Measurements on unstrained WS2 (3R, R3m) find an electronic permittivity of 6.8 (along c, 77 K, derived from reflectance at 0.83 um, liquid-nitrogen temperature). Measurements on unstrained WS2 (layered, uniaxial, P63/mmc) find a refractive index of 2.44 (at 1550 nm, along c, spectroscopic ellipsometry). With PBE+D3(BJ), we obtain for hexagonal tungsten disulphide (P6_3/mmc, hexagonal) (+3% [11-20] uniaxial strain, lateral dimensions fixed) a lowest ω_opt(Γ) (< 0 if imaginary) of 26.34 1/cm, a direction-averaged optical dielectric constant of 11.74 and an orientationally averaged refractive index in the long-wavelength limit of 3.426.